Simulation summary

β-silicon nitride, started as P63
functional: r²SCAN+rVV10
remark: doubtful: it includes the strain energy of another functional's geometry
enthalpy of formation: -1.39 eV atom⁻¹
expt.: formation enthalpy -828 kJ/mol (powder, 298.15 K, fluorine combustion calorimetry)

GaB5N3P3 in No. 156
functional: r2SCAN meta-GGA
remark: doubtful: it includes the strain energy of another functional's geometry
enthalpy of formation: -0.29 eV atom⁻¹

Ru2Co3Si10 in No. 139
functional: SCAN
remark: doubtful: it includes the strain energy of another functional's geometry
enthalpy of formation: -0.36 eV atom⁻¹

GeSe (germanium selenide) in No. 216
functional: DFT-LDA
remark: doubtful: it includes the strain energy of another functional's geometry
enthalpy of formation: 0.14 eV atom⁻¹
expt.: GeSe (Pnma): formation enthalpy -50.3 kJ/mol (298.15 K, fluorine combustion calorimetry)

OsRu3B8 in No. 38
functional: r2SCAN meta-GGA
enthalpy of formation: -0.30 eV atom⁻¹

SnSi2Ge3 in I-4m2
functional: DFT (PBE)
enthalpy of formation: 0.07 eV atom⁻¹

4H-SiC in P63mc
functional: DFT-LDA
remark: doubtful: it includes the strain energy of another functional's geometry
enthalpy of formation: -0.25 eV atom⁻¹
expt.: formation enthalpy -66.6 kJ/mol (4H)

AgInS2 in R-3m
functional: SCAN
remark: doubtful: it includes the strain energy of another functional's geometry
enthalpy of formation: -0.49 eV atom⁻¹

SnSi3C4 in No. 38
functional: DFT (PBEsol)
enthalpy of formation: 0.09 eV atom⁻¹

InBN2 in No. 187
functional: optB86b-vdW
enthalpy of formation: 1.08 eV atom⁻¹

TiPtNi2Si4 in Pm
functional: DFT-LDA
enthalpy of formation: -0.51 eV atom⁻¹

SiO2 in Fd-3m
functional: MACE-MPA-0+D3(BJ) (machine-learned potential)
enthalpy of formation: -2.96 eV atom⁻¹
expt.: formation enthalpy -216.1 kcal/mol (β-cristobalite, 298 K)

KScTi2O6 in P4/mmm
functional: DFT (PBE)
enthalpy of formation: -2.76 eV atom⁻¹

MoCo in No. 123
functional: DFT (PBE)
enthalpy of formation: 0.13 eV atom⁻¹

InBAlN3 in No. 156
functional: BLYP
remark: doubtful: it includes the strain energy of another functional's geometry
enthalpy of formation: -0.51 eV atom⁻¹

Sn2Pb3Si3 in No. 156
functional: PET-OMAD-S (machine-learned potential)
enthalpy of formation: 0.22 eV atom⁻¹